DFT results

DFT-LDA gives C15 ScAl<sub>2</sub> [No. 227] an average volume per atom of 17.2 Å³/atom.
DFT (PBEsol) predicts that beta-Sn [No. 141] ((001) in-plane biaxial strain of -2.4%) has an average volume per atom of 26.0 Å³/atom. Measurements on unstrained Sn (I41/amd) find a volume of 27.05 Å³/atom (diffraction).
DFT (PBEsol) predicts that CdAg<sub>2</sub>S<sub>2</sub> [No. 164] has an average volume per atom of 19.1 Å³/atom.
MACE-MPA-0+D3(BJ) (machine-learned potential) gives zinc-blende InP [F-43m] (at 2 GPa) an average volume per atom of 25.3 Å³/atom. Measurements on InP (F-43m) at ambient pressure find a volume of 25.41 Å³/atom (diffraction).